DFT results

| Compound | Space group | System | Theory | Remark | Result | lab value |
|---|---|---|---|---|---|---|
| monoclinic ordered Mg$_{0.25}$Cd$_{0.25}$Zn$_{0.5}$O | Pm | - | PBE | doubtful | average high-frequency dielectric constant 5.247 | - |
| rhombohedral ScTaC$_{2}$ | R$\bar{3}$m | - | PBE | - | electronic DOS in a window of about ±0.4 eV centered on the Fermi energy 0.161 states/eV per atom | - |
| IrPdGe | P4/nmm | neutral Pd vacancy, 24-atom cell, from the pure elements | MACE-MPA-0 (machine-learned potential) | - | defect formation energy 0.6 eV | - |
| WMoSi4 | C2/m | (100) surface, 12.2 Å film | PBE | - | surface energy 2.3 J m⁻² | - |
| trigonal MgZnAsCl | P3m1 | atomically thin sheet, 1 ML | PBE+D3(BJ) | doubtful | E$_{vac}$ − E$_{CBM}$ 2.7 eV | - |
| HfZrO4 | Cmmm | (010) surface, 13.8 Å film | revPBE | - | valence band maximum below the vacuum level 7.2 eV | - |
| ThCr2Si2-type SrCo$_{2}$P$_{2}$(101) surface | - | 3.5 Å thick film | WC | - | net magnetization 0.3 Bohr magnetons per atom | - |
| In3AlGa2Se6 | - | sheet | r2SCAN | doubtful | E$_{vac}$ − E$_{CBM}$ 4.3 eV | - |
| orthorhombic ordered Sc$_{0.6}$In$_{0.4}$N(010) surface | Immm | 9.1 Å thick film | PBE | - | valence band maximum below the vacuum level 4.1 eV | - |
| SnO | Pmn21 | Bi substituting for Sn, 25% Bi | r2SCAN+rVV10 | - | calculated width of the largest electronic gap close to E$_{F}$ 0.597 eV; calculated ε(lowest unoccupied) − ε(highest occupied) 0.000 eV | undoped SnO (P4/nmm): band gap 0.7 eV |
| frohbergite (FeTe$_{2}$) | - | (001) face, 5.8 Å thick film | PBE | doubtful | electronic DOS in a window of about ±0.2 eV centered on the Fermi energy 1.208 states/eV per atom | - |
| Pd2AuSn2 | P3m1 | (11-20) surface, 4.4 Å film | WC | doubtful: it includes the strain energy of another functional's geometry | surface energy 1.0 J m⁻² | - |
| TiPtSi | F-43m | (110) surface, 4.2 Å film | PBE | - | surface energy 2.0 J m⁻² | - |
| monoclinic ordered SnSi$_{1.5}$Ge$_{0.5}$C$_{2}$ | Cm | - | r2SCAN | - | cell parameter a 5.921 Å; unit-cell edge length b 3.420 Å; cell length c 14.45 Å | - |
| tetragonal ordered Sn$_{0.5}$Ge$_{0.5}$S$_{2}$ | I4$_{1}$/a | - | PET-OMat-S+D3(BJ) (machine-learned potential) | - | bulk modulus B$_{0}$ 33 GPa | - |
| cubic LuReNiAl | F$\bar{4}$3m | - | PBE | - | volume 16 Å³/atom | - |